r²SCAN+rVV10 gives PuNi2Ga in Pmma a volume of 15.9 Å³ per atom. r²SCAN+rVV10 predicts that copper zinc silicon sulfide in Pmn21 has a volume of 17.7 Å³ per atom. In the lab, Cu2ZnSiS4 (Pmn21) shows a volume of 18.26 Å³/atom (296 K, diffraction). r²SCAN+rVV10 predicts that CrTi3S8 in R-3m has a volume of 19.4 Å³ per atom. DFT-r2SCAN predicts that strontium lutetium oxide in Cmcm has a volume of 14.2 Å³ per atom. r²SCAN+rVV10 gives Bi15AuGe16Te48 in C2 a volume of 33.9 Å³ per atom. revTPSS predicts that breithauptite (nickel antimonide) has a volume of 17.1 Å³ per atom. When it is measured, the volume is 17.28 Å³/atom (diffraction). r²SCAN+rVV10 gives Sn5Te6 in R-3m a volume of 32.0 Å³ per atom. r²SCAN+rVV10 gives Y2PS in I41/amd a volume of 21.8 Å³ per atom.